Compound	Space group	Case	Method	Remark	Result	experiment
monoclinic SnSi3CGe3	Cm, #8	-	SevenNet-0 (machine-learned potential)	-	volume 20.2 Å³ per atom	-
TaMoCN	P3m1	(11-20) surface, 7.3 Å film	revPBE	doubtful	density of states at the Fermi level 0.326 states/eV per atom	-
monoclinic In5GaSe4S2	Cm, #8	atomically thin sheet, 1 layer thick	PBE+D3(BJ)	doubtful	ionization potential 6.08 eV	-
CrB-type CaSi	Cmcm, #63	(001) surface, 5.8-Å-thick slab	DFT-PBE	-	surface energy 0.90 J/m²	-
α-Zr	P63/mmc, #194	(11-20) surface, 9.6-Å-thick slab	r²SCAN+rVV10	-	work function 3.16 eV	Zr (hcp, P63/mmc): work function 4.1 eV (298.15 K)
Hf3Ti2Ga3	P63/mcm	neutral Ti vacancy, 32-atom cell, from the pure elements	SevenNet-l3i5 (machine-learned potential)	-	defect formation energy 2.15 eV	-
trigonal V2NbB3	P-3m1, #164	-	DFT-PBE	-	volume 10.7 Å³ per atom	-
Na2MnN2	P-3m1	-	DFT (LDA)	-	net moment 0.48 μB per atom	-
PtPdSe2S2	P21/c	(010) surface, 8.3 Å film	DFT (LDA)	-	mean distance to the nearest neighbour 2.296 Å; distance between the film's outermost nuclei 6.778 Å; shortest distance between two atoms 2.130 Å	-
W3Se5S	-	atomically thin sheet	GFN1-xTB (tight binding)	doubtful: the cell and its end members may not have kept one structure	energy of mixing from WSe2 and WS2 as such sheets -1.892 meV/atom	-
hcp Cu	-	(0001) surface, 10.6-Å-thick slab	PBE+D3(BJ)	-	surface energy 2.15 J/m²	Cu (Fm-3m): mean surface energy 1.67 J/m² (near melting point)
In2ScSbSe3Te3	Imm2	-	DFT-PBEsol	-	energy of formation -0.45 eV per atom	-
monoclinic Mo3Al8	C2/m, #12	-	DFT (LDA)	-	density of states within about 0.4 eV of the Fermi level 0.205 states/eV per atom	-
α-PbO2	Pbcn	neutral H interstitial, 24-atom cell	DFT-PBEsol	-	largest shift of a host atom 0.215 Å	-
trigonal ordered Sc0.5In0.5N	P3m1, #156	-	PET-OMAD-S (machine-learned potential)	-	lowest optical phonon at the zone centre (negative if imaginary) 115.3 cm⁻¹	-
tetragonal ordered Mg0.5Zn0.5Te	P-4m2, #115	-	DFT-PBE	-	mean electron mass 0.13 electron masses	-
tetragonal ordered Ge0.5Si2.5N4	I-4, #82	neutral interstitial H, pure-element reservoirs, 56-atom supercell	DFT-PBEsol	-	defect formation energy 2.63 eV	-
tetragonal Pd5InAs	P4/mmm, #123	neutral vacant In site, 28-atom supercell	DFT-PBE	-	density of states within about 0.4 eV of the Fermi level 0.337 states/eV per atom	-
rhombohedral Y2ScAlN4	R-3m, #166	(11-20) surface, 6.6-Å-thick slab	DFT-PBE	-	ionization potential 3.29 eV	-
tetragonal SrCa2PbO	P4/mmm, #123	-	PBE+D3(BJ)	doubtful: the cell and its end members may not have kept one structure	energy of mixing from Sr3PbO and Ca3PbO in the Pm-3m structure 24.06 meV/atom	-
tetragonal Pb3SnSeTe3	P4/mmm, #123	Sb incorporated on the Pb sublattice (next to 1 Se and 5 Te), 1 out of 12	DFT-PBE	doubtful	substitution energy 0.96 eV	-
HfWVIrO8	Pmmm	-	DFT-PBEsol	-	energy of formation -2.15 eV per atom	-
trigonal Te	P3121, #152	(0001) surface, 7.9-Å-thick slab	DFT-PBEsol	doubtful	mean distance to the nearest neighbour 2.901 Å	-
tetragonal Sr2ZrSnO6	P4/mmm, #123	-	PBE0+D3(BJ)	-	computed band gap 5.13 eV	-
orthorhombic ScTaPt2Ga2	Pmc21, #26	neutral vacant Pt site (4-fold site), pure-element reservoirs, 24-atom supercell	DFT-PBEsol	-	defect formation energy 1.99 eV	-
rhombohedral Sb2SeTe2	R3m, #160	-	PBE+D3(BJ)	-	computed band gap 0.17 eV	Sb2SeTe2 (alloy, R-3m): band gap 0.24 eV (300 K, infrared transmission)
orthorhombic MgInAl2Si2	Pmn21, #31	(100) surface, 6.0-Å-thick slab	PET-MAD-S 1.6 (machine-learned potential)	-	surface energy 0.74 J/m²	-
ZrTiSi2	P21/m	(010) surface, 7.4 Å film	DFT-PBE	-	density of states within about 0.2 eV of the Fermi level 0.605 states/eV per atom	-
trigonal Ga2AlAs3	P3m1, #156	-	r²SCAN+rVV10	doubtful: it includes the strain energy of another functional's geometry	energy of formation -0.49 eV per atom	-
HfZrTiN3	P3m1	neutral Hf-on-Ti antisite, 24-atom cell, from the pure elements	DFT-PBE	doubtful: it includes the strain energy of another functional's geometry	defect formation energy -0.04 eV	-
trigonal Co2Al	P-3m1, #164	(11-20) surface, 4.0-Å-thick slab	DFT-r2SCAN	-	net moment 1.09 μB per atom	-
monoclinic YSc4AlIn2N8	Pm, #6	-	DFT-PBEsol	-	mean distance from In to its 6 nearest neighbours 2.296 Å; mean distance from Al to its 6 nearest neighbours 2.179 Å	-